First-principles data

- EuAu$_2$Sn (Fm-3m), biaxially strained by +2.4% in the (110) plane: DFT-PBEsol mass density 12.47 g/cm3, mean nearest-neighbour distance 2.995 Å, minimum first-shell coordination distance d$_{min}$ of Eu 3.049 Å, longest Eu–X distance (X = first-shell neighbor) 3.082 Å, relative change in the (110) interplanar spacing -2.796 %
- InSbSe$_3$ (C2/m): PBE+D3(BJ) mass density 6.153 g/cm3, mean nearest-neighbour distance 2.766 Å, unit-cell edge length a 18.69 Å, unit-cell parameter b 3.985 Å, c-axis lattice parameter 6.917 Å, conventional unit-cell parameter β 97.06 ° [measured: InSbSe3 (α, orthorhombic): density 6.11 g/cm³ (calculated from lattice parameters)]
- CuSn$_2$ZnO$_4$ (P4/nmm): rVV10 mass density 5.783 g/cm3, mean nearest-neighbour distance 2.071 Å, unit-cell edge length a 3.888 Å, c-axis lattice parameter 16.35 Å, average Cu-site bond length (4 nearest neighbors) 1.984 Å
- MnCo$_3$ (P4/mmm): DFT-PBEsol mass density 8.767 g/cm3, mean nearest-neighbour distance 2.418 Å, unit-cell edge length a 2.775 Å, c-axis lattice parameter 5.698 Å, average Co-site bond length (8 nearest neighbors) 2.420 Å
- KAgO (F-43m): DFT-PBE mass density 4.700 g/cm3, mean nearest-neighbour distance 2.654 Å, unit-cell edge length a 6.130 Å, average Ag-site bond length (4 nearest neighbors) 2.654 Å [measured: KAgO (tetragonal, I-4): density 4.01 g/cm³ (directly measured density)]
- BaSrSn2S6 (P-6m2): DFT-PBEsol mass density 4.389 g/cm3, mean nearest-neighbour distance 2.711 Å, unit-cell edge length a 6.772 Å, c-axis lattice parameter 6.237 Å, average Sn-site bond length (6 nearest neighbors) 2.543 Å
- Pb$_2$HfSnO$_6$ (Fm-3m): DFT-r2SCAN mass density 9.741 g/cm3, mean nearest-neighbour distance 2.216 Å, unit-cell edge length a 8.196 Å, average Sn-site bond length (6 nearest neighbors) 2.045 Å
- Pt4SiGe5 (Imm2): DFT-r2SCAN mass density 8.943 g/cm3, mean nearest-neighbour distance 2.376 Å, unit-cell edge length a 3.763 Å, unit-cell parameter b 4.167 Å, c-axis lattice parameter 27.74 Å, average Pt-site bond length (4 nearest neighbors) 2.426 Å
- RuCoPtNi (Pmmm): DFT-PBEsol mass density 13.87 g/cm3, mean nearest-neighbour distance 2.559 Å, unit-cell edge length a 3.540 Å, unit-cell parameter b 3.696 Å, c-axis lattice parameter 3.785 Å, average Ru-site bond length (12 nearest neighbors) 2.599 Å
- Ti$_2$NbN$_3$ (P-3m1): DFT-PBEsol mass density 6.574 g/cm3, mean nearest-neighbour distance 2.117 Å, unit-cell edge length a 3.006 Å, c-axis lattice parameter 7.444 Å, average Ti-site bond length (6 nearest neighbors) 2.110 Å
- BaSnZr$_2$O$_6$ (P4/mmm): DFT-PBEsol mass density 6.158 g/cm3, mean nearest-neighbour distance 2.246 Å, unit-cell edge length a 4.162 Å, c-axis lattice parameter 8.318 Å, average Sn-site bond length (12 nearest neighbors) 2.933 Å
- PbAl2O4 (Ama2): DFT-PBE mass density 5.225 g/cm3, mean nearest-neighbour distance 1.849 Å, unit-cell edge length a 8.585 Å, unit-cell parameter b 9.319 Å, c-axis lattice parameter 5.167 Å, average Al-site bond length (4 nearest neighbors) 1.775 Å [measured: a = 8.458, b = 9.234, c = 5.07 Å (diffraction, on the paper's own axes); PbAl2O4 (P21): density 5640 kg/m³, or 5.64 g/cm³]